Calculated properties

- KCdCl3 (space group Pm-3m): HSE06 calculated direct gap E$_g$,dir 3.477 eV
- MgAl$_2$HfO$_6$ (space group P4/mmm, #123), pressure: 6 GPa: HSE06@PBE calculated direct gap E$_g$,dir 4.714 eV
- ordered SrHf$_{0.5}$Zr$_{0.5}$O$_3$ (space group Fm$\bar{3}$m, #225), pressure: 5 GPa: HSE03 calculated direct gap E$_g$,dir 4.878 eV
- lithium hafnate (space group C2/m, #12), under biaxial strain of +1% in the (001) plane: PBEsol calculated direct gap E$_g$,dir 4.563 eV
- ordered Hf$_{1.5}$Zr$_{1.5}$N$_2$O$_3$ (space group Cm, #8), +3% [010] uniaxial strain: HSE06@PBE calculated direct gap E$_g$,dir 4.355 eV
- zinc-blende beryllium oxide, under biaxial strain of +0.8% in the (111) plane: GW (G0W0@PBE) calculated direct gap E$_g$,dir 9.893 eV [measured: unstrained BeO (wurtzite, P63mc): band gap 10.6 eV]
- K$_4$AgAuSbAs (space group Cm, #8), +1.5% (001) biaxial strain, out-of-plane dimension fixed: B3PW91 calculated direct gap E$_g$,dir 2.176 eV
- gallium nitride, under biaxial strain of -1.5% in the (0001) plane: PBE0@PBE calculated direct gap E$_g$,dir 3.677 eV [measured: unstrained GaN (wurtzite, P63mc): band gap 3.3 eV]
- GaAl$_2$BP$_4$ (space group Cm, #8): LDA calculated direct gap E$_g$,dir 0.711 eV
- NaAgSe (space group P4/nmm), +0.75% biaxial strain in the (001) plane: HSE06 calculated direct gap E$_g$,dir 1.064 eV
- In$_3$Se$_2$S (space group Cm, #8), under biaxial strain of -1% in the (100) plane: PBE0@PBE calculated direct gap E$_g$,dir 1.629 eV
- zirconium diselenide (space group P2$_1$/c, #14): GLLB-SC calculated direct gap E$_g$,dir 1.224 eV [measured: ZrSe2 (P-3m1): smallest direct gap 1.61 eV]
- cubic strontium fluoride: PBE calculated direct gap E$_g$,dir 6.849 eV
- InB$_6$N$_7$ (space group Fmm2, #42): PBE+D3 calculated direct gap E$_g$,dir 3.520 eV
- tetragonal germanium dioxide: PBE0 calculated direct gap E$_g$,dir 4.269 eV [measured: band gap 4.68 eV (rutile)]
- Ba$_2$ScTaO$_6$ (space group P4/mmm, #123): HSEsol calculated direct gap E$_g$,dir 2.394 eV [measured: Ba2ScTaO6 (Fm-3m): band gap 4.66 eV (powder, diffuse reflectance)]